Calculated properties

With SevenNet-0 (machine-learned potential), we obtain for the (100) surface plane of NiAl (space group C2/m) (film 5.3 angstroms in thickness) a specific surface energy of 1.9 J/m2. With DFT-LDA, we obtain for Na₂Ag₂SeTe (space group P4mm) an average volume per atom of 22 Å³ per atom. Calculations on In at the Sn position (In(Sn)) (site 1 of 2) in Ag₃Cu₃Sn₂ (space group Pmm2) (x_In = 25%) with PBE+D3(BJ) yield an average DOS within approximately ±0.4 eV of the Fermi level of 0.272 states/eV per atom. With WC, we obtain for the (010) surface plane of Mg₂Hg₂ZnTe₅ (space group Cm) (film 9.0 angstroms in thickness) an E_vac − E_CBM of 3.9 eV. Calculations on a neutral missing C atom (v(C)) (next to 6 Nb) in HfNbAlC (space group P3̄m1) (32-atom supercell, referenced to the pure elements) with DFT (PBE) yield an E_form of 3.1 eV. Calculations on WSiC2 (space group R3m) with DFT (PBEsol) yield an average DOS within approximately ±0.2 eV of the Fermi level of 0.396 states/eV per atom and a mean magnitude of the group velocity on the Fermi surface of 3.408 10⁵ m/s. With B3LYP, we obtain for Bi substituting for Cd in CdZnNbVO7 (space group P1) (1 in 4) a computed largest energy gap near the Fermi level of 2.569 eV, a computed energy gap between occupied and unoccupied states of 1.121 eV, a M_tot per cell of 1 Bohr magnetons and a maximum local spin moment of 0.635 Bohr magnetons. With DFT (PBE), we obtain for Sc₂GaAlN₄ (space group Pm) a static dielectric constant of 13. Calculations on the (100) surface plane of Cs₃BrI₂ (space group Cmmm) (film 6.3 angstroms in thickness) with MACE-MPA-0+D3(BJ) (machine-learned potential) yield a specific surface energy of 0.2 J/m2. With r2SCAN+D3(BJ), we obtain for a neutral missing Zr atom (v(Zr)) in HfZrO₄ (space group I4̄m2) (simulation box of 30 atoms) a M_tot per cell of 4 Bohr magnetons and a maximum local spin moment of 0.670 Bohr magnetons. Calculations on the (010) surface plane of PdAuSn₈ (space group C222) (film 11.6 angstroms in thickness) with DFT (PBEsol) yield a work function Φ of 4.1 eV. Calculations on the (112̄0) surface plane of alpha-LiGaO₂ (film 5.8 angstroms in thickness) with DFT (PBE) yield an E_vac − E_CBM of 3.5 eV. With DFT (PBEsol), we obtain for a neutral interstitial B atom (Bᵢ) in Ti₃CN₂ (space group P3̄m1) (24-atom supercell, referenced to the pure elements) an E_form of 2.9 eV. With DFT (PBE), we obtain for the (11-20) surface of Mg2Sn2As3 (space group R3m) (8.1 Å film) a specific surface energy of 0.4 J/m2. With DFT (PBE), we obtain for neutral Nb on the Ta site (Nb(Ta)) in TaNbCo₆ (space group P4/mmm) (simulation box of 32 atoms) an average DOS within approximately ±0.4 eV of the Fermi level of 1.091 states/eV per atom. With DFT (PBEsol), we obtain for the (0001) surface plane of WSn₂ (space group P6₂22) (film 12.5 angstroms in thickness) a work function Φ of 4.1 eV. Calculations on a nanosheet of MoSeTe (space group P6₃mc) (3L) with DFT-LDA (remark: doubtful) yield an ionization potential of 5.7 eV. Calculations on a nanosheet of Bi₂Te₃ (space group R3̄m) (layer count 1) with DFT-LDA yield an E_vac − E_CBM of 4.6 eV. In the lab, Bi2Te3 (R-3m) shows an electron affinity of 5.2 eV. With DFT (PBE), we obtain for wurtzite InP (space group P6₃mc) a computed energy band gap of 0.5 eV. Measurements on InP (P63mc) find a band gap of 1.42 eV (nanostructure, 300 K, photoluminescence). With PBE+D3(BJ), we obtain for the (010) surface plane of In₂AlP₃ (space group Imm2) (film 18.2 angstroms in thickness) a computed energy band gap of 1.3 eV. Calculations on a neutral missing P atom (v(P)) in wurtzite GaP (space group P6₃mc) (simulation box of 36 atoms) with WC (remark: doubtful) yield a M_tot per cell of 0.216 Bohr magnetons and a maximum local spin moment of 0.034 Bohr magnetons. Calculations on neutral Se on the Pd site (Se(Pd)) in PdSe₂ (space group Pbca) (simulation box of 24 atoms) with r2SCAN meta-GGA yield an average DOS within approximately ±0.4 eV of the Fermi level of 0.523 states/eV per atom. Calculations on the (010) surface plane of GeSi₂ (space group Imma) (hydrogen-terminated film, 5.8 Å thick) with HSE06@PBE yield a computed energy band gap of 2.0 eV. Calculations on the (112̄0) surface plane of HfZr (space group P6̄m2) (film 7.9 angstroms in thickness) with DFT (PBEsol) (remark: doubtful) yield an average DOS within approximately ±0.2 eV of the Fermi level of 0.934 states/eV per atom. With MACE-MPA-0 (machine-learned potential), we obtain for a neutral missing Ba atom (v(Ba)) (site 1 of 2) in Ba₃ZrHf₂O₉ (space group P4/mmm) (30-atom supercell, referenced to the pure elements) an E_form of 8.0 eV. Calculations on Ba₃SrS₆ (space group Imm2) with r2SCAN meta-GGA yield a formation energy of -1.9 eV atom⁻¹. Calculations on the (001) surface plane of rutile HfO₂ (film 6.4 angstroms in thickness) with DFT (PBEsol) yield an ionization potential of 6.5 eV. With PET-MAD-S 1.6 (machine-learned potential), we obtain for monoclinic AlNbO₄ (space group C2/m) an average volume per atom of 12 Å³ per atom. Calculations on La2CuSi3 (space group P-6m2) with DFT (PBE) yield an average DOS within approximately ±0.4 eV of the Fermi level of 0.518 states/eV per atom. Calculations on neutral Mo on the Te site (Mo(Te)) in WMoS₂Te₂ (space group P6̄m2) ((0001) biaxial strain ε = -1.6% (indexed on the ordered crystal's axes), 24 atoms per cell) with DFT (PBE) yield a maximum local spin moment of 0.182 Bohr magnetons. With PBE+D3, we obtain for the (110) surface plane of Li₄CaN₂ (space group I4₁/amd) (film 4.0 angstroms in thickness) a work function Φ of 1.9 eV. With DFT (PBE), we obtain for Ti substituting for V in VO (space group R-3m) (1 in 16) a M_tot per cell of 1 Bohr magnetons and a maximum local spin moment of 1.812 Bohr magnetons.